DFT results

Task: estimate the rSCAN result for Ti3Mo2Al (P4/mmm) (remark: doubtful: it includes the strain energy of another functional's geometry).
Answer: formation enthalpy -0.25 eV atom⁻¹

Task: estimate the HSE06 result for NaBa2Sr2B3N6 (Fmmm) (on the lattice of NaSr2Pb2B3N6).
Answer: ⟨d$_{NN}$⟩ 1.801 Å and ⟨d$_{NN}$⟩ (Ba site, 6-fold coordination) 2.794 Å

Task: estimate the r2SCAN+D3(BJ) result for C$_{4}$H$_{3}$FeO$_{4}$P (Cc, #9).
Answer: calculated E$_{g}$ (direct) 3.736 eV

In experiments on Li2BaSiO4 (P63cm), the volume is 12.55 Å³/atom (298 K, diffraction).
Q: What does rigid-ion Morse (force field) give for barium lithium orthosilicate (Li$_{2}$BaSiO$_{4}$) (I$\bar{4}$2m, #121)?
A: The volume per atom is 12.4 Å³ per atom.

Task: estimate the r2SCAN+SOC result for ZrTaAu8 (P4/m).
Answer: D(E) averaged from about 0.2 eV below to about 0.2 eV above E$_{F}$ 0.530 states/eV per atom

Task: estimate the r²SCAN result for Hf2TiRu (P4/mmm) (-0.75% biaxial strain in the (001) plane).
Answer: lattice strain perpendicular to the (001) planes 0.767 %

Q: What does B3PW91 give for CuP$_{2}$MoSe$_{6}$ (C2, #5)?
A: The maximum site-projected spin moment is 2.384 μ_B.

Task: estimate the MS-PBEl result for Hg$_{2}$PdNi (P4/mmm, #123).
Answer: calculated band gap 0.00 eV